According to r2SCAN meta-GGA, cubic In$_{2}$WN$_{4}$ in Fd$\bar{3}$m has a volume of 12.8 Å³/atom. According to r²SCANh, HgTiMoO6 in Pbcn (remark: without LO-TO splitting) has a top optical phonon of 892 cm-1. At the r²SCAN+rVV10 level, monoclinic AlSiS$_{3}$ in C2/m (temperature: 300) shows a lattice thermal conductivity in its best direction at 300 K by the Boltzmann equation in r2SCAN of 19.89 W/(m K), a mean lattice thermal conductivity with one isotope of each element at 300 K by the Boltzmann equation in r2SCAN of 13.30 W/(m K), a share of the heat-carrying phonons' scattering that is by four-phonon collisions at 300 K by the Boltzmann equation in r2SCAN of 4.1 %, a free path beyond which half of the heat is carried at 300 K by the Boltzmann equation in r2SCAN of 57.9 nm, a lattice thermal conductivity along a at 300 K by the Boltzmann equation in r2SCAN of 19.89 W/(m K) and a lattice thermal conductivity along b at 300 K by the Boltzmann equation in r2SCAN of 16.82 W/(m K). According to r2SCAN meta-GGA, the (100) surface of BeCl2 in P213 has a surface energy of 0.13 J/m2. At the r2SCAN meta-GGA level, Li5Ti4Nb5SiO25 in P1 shows an energy of formation of -2.90 eV/atom. According to r2SCAN meta-GGA, orthorhombic MoTcSi in Pnma has a shear modulus of 80 GPa and a Young's modulus of 217 GPa. At the HSE06 hybrid DFT level, monoclinic Ba$_{3}$Al$_{2}$Sb$_{4}$ in C2/m shows a calculated band gap of 0.65 eV. According to r2SCAN meta-GGA, a monoclinic CoMn$_{3}$N$_{4}$(101) slab in C2/m has a work function of 3.66 eV. According to r2SCAN meta-GGA, a tetragonal Mg$_{5}$Cd$_{2}$Ga(112) slab in I4/mcm has a work function of 3.83 eV. At the r²SCAN+rVV10 level, trigonal Mg$_{3}$SbAs in P3m1 (temperature: 300) shows a lattice thermal conductivity along c at 300 K by the Boltzmann equation in r2SCAN of 1.25 W/(m K). According to r2SCAN meta-GGA, triclinic ZnHf$_{2}$Zr$_{3}$Ta$_{2}$O$_{16}$ in P$\bar{1}$ has a bulk modulus of 206 GPa. At the anisotropic Eliashberg theory in PBEsol, with spin-orbit coupling level, monoclinic InPb$_{3}$Bi in Cm shows a superconducting temperature by anisotropic Eliashberg theory, with spin-orbit coupling of 6.8 K. According to r²SCANh, monoclinic YMg$_{3}$Al$_{5}$C$_{6}$ in Cm has a calculated band gap of 2.15 eV. According to Boltzmann equation in r²SCAN, orthorhombic ZnAl$_{2}$As$_{2}$S in Cmc2$_{1}$ (temperature: 300) has a mean lattice thermal conductivity in r2SCAN at 300 K of 18.6 W/(m K), a lattice thermal conductivity in its worst direction at 300 K by the Boltzmann equation in r2SCAN of 17.79 W/(m K), a ratio of the best direction's lattice thermal conductivity to the worst's at 300 K by the Boltzmann equation in r2SCAN of 1.09, a mean width of the phonons, as a share of their frequency, at 300 K by the Boltzmann equation in r2SCAN of 0.87 % and a share of the lattice thermal conductivity that is tunnelling between modes at 300 K by the Boltzmann equation in r2SCAN of 0.76 %. At the linear response in r²SCAN level, Mo3C2 in Fddd shows an electron-phonon coupling λ of 1.15. According to HSE06 hybrid DFT, hexagonal RbSiAsTe in P6$_{3}$mc has a calculated band gap of 2.34 eV. According to Boltzmann equation in the hybrid HSE06, orthorhombic Be$_{2}$BO$_{2}$(BO$_{3}$) in Ima2 has a share of the lattice thermal conductivity that is tunnelling between modes at 300 K by the Boltzmann equation in HSE06 of 2.17 %, a ratio of the best direction's lattice thermal conductivity to the worst's at 300 K by the Boltzmann equation in HSE06 of 3.02, a lattice thermal conductivity in its worst direction at 300 K by the Boltzmann equation in HSE06 of 10.09 W/(m K), a mean width of the phonons, as a share of their frequency, at 300 K by the Boltzmann equation in HSE06 of 1.66 % and a mean lattice thermal conductivity in HSE06 at 300 K of 20.0 W/(m K). At the HSE06 hybrid DFT level, rhombohedral GeSe in R3m shows a calculated least direct gap of 0.75 eV. In experiments on GeSe (orthorhombic layered, Pnma), the smallest direct gap is 1.21 eV (300 K, photoreflectance). According to HSE06 hybrid DFT, monoclinic LiGaWMo$_{2}$O$_{8}$ in Cm has a calculated band gap of 2.80 eV. According to DFT (PBEsol), orthorhombic PtGeTe in Pca2$_{1}$ has a volume of 20.4 Å³/atom. According to anisotropic Eliashberg theory in r²SCAN, cubic Zr$_{8}$N$_{7}$ in Fm$\bar{3}$m has a superconducting temperature by anisotropic Eliashberg theory in r2SCAN of 9.2 K. At the Boltzmann equation in r²SCAN level, orthorhombic Ba$_{4}$Mn$_{2}$O$_{7}$ in Cmce (temperature: 300) shows a mean width of the phonons, as a share of their frequency, at 300 K by the Boltzmann equation in r2SCAN of 2.04 % and a share of the lattice thermal conductivity that is tunnelling between modes at 300 K by the Boltzmann equation in r2SCAN of 6.02 %. According to G0W0@r²SCAN, orthorhombic CsAlTiO$_{4}$ in Pna2$_{1}$ (gap: G0W0) has a calculated least direct gap by G0W0, before the exciton of 7.57 eV. At the r2SCAN meta-GGA level, a tetragonal MgIn$_{2}$SiP$_{4}$(102) slab in I$\bar{4}$2m shows a surface energy of 0.80 J/m2. At the r²SCAN+rVV10 level, monoclinic Mo$_{2}$SiSe$_{2}$S$_{4}$ in P2$_{1}$/m shows an energy of formation of -0.80 eV/atom. According to HSE06 hybrid DFT, orthorhombic ordered Hf$_{0.5}$Zr$_{0.5}$O$_{2}$ in Pmma has a calculated least direct gap of 5.69 eV, a density of 6.53 g/cm³ and an energy above competing phases of 14 meV/atom. At the r²SCAN+rVV10 level, rhombohedral Li$_{2}$Sn$_{2}$Te$_{3}$ in R$\bar{3}$m shows a volume of 28.2 Å³/atom. According to r²SCAN+rVV10, a trigonal LiBiSe$_{2}$(01$\bar{1}$2) slab in P3m1 has a surface energy of 0.40 J/m2. At the anisotropic Eliashberg theory in r²SCAN level, tetragonal TiNbAl$_{2}$ in P4/mmm (spin-orbit: if heavy) shows a superconducting temperature by anisotropic Eliashberg theory in r2SCAN, with any correction for spin-orbit coupling of 2.4 K. At the r²SCAN+D4 level, tetragonal HfCl in P4/nmm shows a calculated band gap of 0.00 eV. According to r²SCAN+rVV10, KPrS2 in R-3m (remark: 4f levels left out) has a calculated Kane energy of the transition across the least direct gap of 1.79 eV. At the r²SCAN+U level, Bi2FeCrO6 in R3 shows a volume of 12.3 Å³/atom.